Simulation summary

When AlB7N8 [Cm] is calculated with PBE0, the calculated maximum gap around the Fermi energy is 5.742 eV and the calculated gap between the highest occupied and lowest unoccupied levels is 5.742 eV.
When Pb substituting for In in InAlO3 [R32] (1 in 8) is calculated with DFT (PBEsol), the total spin moment per cell is 0.924 μ_B and the largest atomic spin magnetic moment is 0.219 μ_B.
When a two-dimensional structure of BiSbTe3 [P21/m] (number of layers: 2) is calculated with PBE+D3(BJ), the electron affinity χ is 4.35 eV.
When the (100) surface of epsilon-HfH2 [I4/mmm] (6.9 Å film) is calculated with PBE+SOC, the surface energy per unit area is 1.82 J m-2.
We ran DFT (PBE) on a (111) slab of vacancy-ordered double perovskite Cs2PbCl6 (film 12.5 angstroms in thickness) and found that its electron affinity χ is 5.43 eV.
We ran DFT (PBE) on a (110) slab of rock-salt ScN (film 12.8 angstroms in thickness) and found that its average distance from each atom to its closest neighbor is 2.147 Å, its film thickness (nucleus to nucleus) is 10.95 Å and its shortest interatomic distance is 2.101 Å.
We ran rSCAN on a (0001) slab of D019 Zr3Al (film 5.0 angstroms in thickness) and found that its density of states within about 0.2 eV of the Fermi energy is 1.878 states/eV per atom.
We ran DFT (PBE) on Nb substituting for Ta in YTaW4 [F-43m] (1 in 4) (remark: doubtful: it includes the strain energy of another functional's geometry) and found that its ΔE_sub is 0.05 eV.
Experiment gives SiC (phase not stated) a mean surface energy of 2.8 J/m² (ceramic). When a (10-10) slab of SiC [P63/mmc] (film 7.4 angstroms in thickness) is calculated with non-SCC DFTB (tight binding), the surface energy per unit area is 1.46 J m-2.
When Li5TiNAs2 [P4/mmm] is calculated with DFT (PBEsol), the cell parameter a is 5.496 Å and the cell length c is 3.987 Å.
When a (110) slab of B2 TiZn [Pm-3m] (film 6.6 angstroms in thickness) is calculated with DFT (PBEsol), the average distance from each atom to its closest neighbor is 2.658 Å, the film thickness (nucleus to nucleus) is 4.495 Å and the shortest interatomic distance is 2.630 Å.
When a (0001) slab of Pt2Ga3 [P-3m1] (film 15.8 angstroms in thickness) is calculated with DFT (r2SCAN), the surface energy per unit area is 1.22 J m-2.
When GePb3C3Sn [P3m1] is calculated with AM05, the calculated E_g is 0.00 eV.
When MgCdZn2O4 [Amm2] is calculated with DFT (r2SCAN), the calculated lowest direct bandgap is 1.152 eV.
Experiment gives Al2O3 (C2/m) a = 11.795, b = 2.91, c = 5.621 Å (powder, diffraction structure refinement, on the paper's own axes). We ran DFT (PBEsol) on theta-Al2O3 and found that its cell parameter a is 11.83 Å, its b is 2.923 Å and its cell length c is 5.641 Å.
When GeSi7 [C2/m] is calculated with PBE+rVV10L (remark: doubtful: it includes the strain energy of another functional's geometry), the heat of formation is 0.01 eV per atom.
When WNbSe2Te2 [P3m1] is calculated with DFT-LDA, the density of states within about 0.4 eV of the Fermi energy is 0.472 states/eV per atom.
We ran DFT (r2SCAN) on a neutral O interstitial in MgCaO2 [R-3m] (28-atom cell, from the pure elements) (remark: doubtful: it includes the strain energy of another functional's geometry) and found that its E_f is 1.76 eV.
When a neutral Mg vacancy (site 5 of 7) in Mg14ZnAl [Amm2] (32-atom cell, from the pure elements) is calculated with DFT (PBEsol) (remark: doubtful: it includes the strain energy of another functional's geometry), the E_f is 0.98 eV.
When the (100) surface of Ga2AlSb3 [Imm2] (6.5 Å film) is calculated with TPSS (remark: doubtful: the gap is so narrow that the bands may be crossed or inverted), the calculated lowest direct bandgap is 0.559 eV.
We ran DFT-LDA on gamma-Fe2SiO4 [Fd-3m] and found that its net magnetic moment μ is 1.14 μB/atom.
We ran PBE+rVV10L on a (110) slab of K2BrI [P4/mmm] (film 5.9 angstroms in thickness) and found that its electron affinity χ is 1.99 eV.
We ran r2SCAN+D3(BJ) on a two-dimensional structure of Sn2S3Se [Cm] (number of layers: 1) (remark: doubtful) and found that its electron affinity χ is 5.29 eV.
We ran DFT (r2SCAN) on a N_O center (4-fold site) in SnSiO4 [Cmmm] (3.12% N doping) and found that its cell parameter a is 6.256 Å, its b is 6.436 Å, its cell length c is 2.950 Å, its mean dopant–neighbour distance over the 4 closest atoms is 2.059 Å and its per-atom volume change ΔV/V_0 is 0.466 %.
When the (10-11) surface of Cu2Al3 [R-3m] (4.9 Å film) is calculated with DFT (PBE), the surface energy per unit area is 1.06 J m-2.
When a neutral N_C center in Hf2Zr2CN3 [P-3m1] (vs. pure elements, 32 atoms/cell) is calculated with DFT (PBE) (remark: doubtful: it includes the strain energy of another functional's geometry), the E_f is -2.00 eV.
We ran DFT (PBE) on the (001) surface of rock-salt TiN [Fm-3m] (18.9 Å film) (remark: doubtful: it includes the strain energy of another functional's geometry) and found that its surface energy per unit area is 1.29 J m-2.
We ran DFT (PBEsol) on C substituting for N (next to 4 Ga) in Ga4AlN5 [I-4] (1 in 15) and found that its cell parameter a is 7.099 Å, its cell length c is 4.480 Å, its mean dopant–neighbour distance over the 4 closest atoms is 1.957 Å and its per-atom volume change ΔV/V_0 is 0.811 %.
We ran DFT-LDA on ZrBr2Cl2 [P2] (remark: doubtful: it includes the strain energy of another functional's geometry) and found that its heat of formation is -1.85 eV per atom.
We ran DFT (r2SCAN) on the (010) surface of Fe3CoPdNi [Cm] (5.4 Å film) and found that its net magnetic moment μ is 1.99 μB/atom.
We ran revPBE on IrNiGe2 [Pmn21] (remark: doubtful: it includes the strain energy of another functional's geometry) and found that its heat of formation is -0.25 eV per atom.
We ran DFT (r2SCAN) on a (11-20) slab of Al2CS [R3m] (film 3.5 angstroms in thickness) and found that its calculated E_g is 2.29 eV.